Calculated properties

Pd5Pt6Co (Cmmm) / GGA-PBEsol / mean atomic volume: 14.5 Å^3/atom
SnAg4Au4 (I4/mmm) / MACE-MPA-0 (machine-learned potential) / mean atomic volume: 18.7 Å^3/atom
Ce2N2Cl5 (Cmmm), at 4 GPa / optB88-vdW (remark: doubtful: the run may have ended in a false, metastable or unconverged electronic or spin state) / mean atomic volume: 24.4 Å^3/atom
PdAuP2 (P-3m1), at 2 GPa / OFR2 / mean atomic volume: 16.6 Å^3/atom
Ga2Au (Cmce) / MACE-MPA-0 (machine-learned potential) / mean atomic volume: 19.7 Å^3/atom [observed: Ga2Au (Fm-3m): volume = 18.57 Å³/atom (diffraction)]
Ga3B3As4Sb2 (P3m1), -2.4% biaxial strain in the (0001) plane / PET-MAD-S 1.6 (machine-learned potential) / mean atomic volume: 18.9 Å^3/atom
V3Zr (P4/nmm) / HISS+SOC (remark: doubtful: it relaxed to a cell whose proportions differ from the given one's by over 8%) / mean atomic volume: 15.7 Å^3/atom
Mg3Pb3SSe5 (P3m1) / HSE / mean atomic volume: 24.3 Å^3/atom
Cu3Au2Ca2 (C2/m), ε_[001] = +1.2%, uniaxial / r²SCAN / mean atomic volume: 18.9 Å^3/atom
WZr2Hf3N6 (P3m1) / HSE / mean atomic volume: 11.4 Å^3/atom
dizirconium silicide (Zr2Si) (P4/nmm) / TM / mean atomic volume: 19.3 Å^3/atom [observed: Zr2Si (I4/mcm): volume = 19.39 Å³/atom (diffraction)]
Ni2Fe3 (P4/mmm), ε_[100] = +0.8%, uniaxial / EAM (force field) / mean atomic volume: 10.6 Å^3/atom
Al5Ni4Ti (P4/mmm), under biaxial strain of -1% in the (001) plane / r²SCAN / mean atomic volume: 12.4 Å^3/atom
selenium(IV) oxide (SeO2) (P1) / r2SCAN+D3(BJ) / mean atomic volume: 15.7 Å^3/atom [observed: SeO2 (P42/mbc): volume = 14.75 Å³/atom (286 K, diffraction)]
BiSbS4 (P1) / rev-vdW-DF2 / mean atomic volume: 23.6 Å^3/atom
AlZnNi4Ti2 (P-3m1), ε_[1-100] = -2.4%, uniaxial / r²SCAN / mean atomic volume: 12.9 Å^3/atom